Simulation summary

Formula  Symmetry  System  Theory  Remark  Result  experimental value
InGa6As2Sb5  R3m  -  DFT-PBEsol  -  formation energy from the elements -0.12 eV/atom  -
Sn2CGe  R3m  (11-20) surface, 5.8 Å film  DFT-PBEsol  -  ionization potential 4.39 eV  -
Pb6S5Se  P2/m  (110) surface, 7.4 Å film  BLYP  doubtful: it includes the strain energy of another functional's geometry  surface energy 0.31 J/m^2  -
ZrGeO4  C2/m  -  PET-OMat-S+D3(BJ) (machine-learned potential)  -  atomic volume 13.2 A^3/atom  ZrGeO4 (I41/a): volume 10.41 Å³/atom (diffraction)